{"formula": "rhombohedral SmMoO3", "sg": "No. 148", "xc": "r²SCAN+U", "shear modulus μ [GPa]": 47, "Young's modulus (Y) [GPa]": 129}
{"formula": "hieratite (potassium fluorosilicate)", "xc": "r2SCAN meta-GGA", "formation energy per atom [eV per atom]": -3.42, "lab value": "formation enthalpy -2956 kJ/mol (298.15 K, National Bureau of Standards evaluated thermochemical data)"}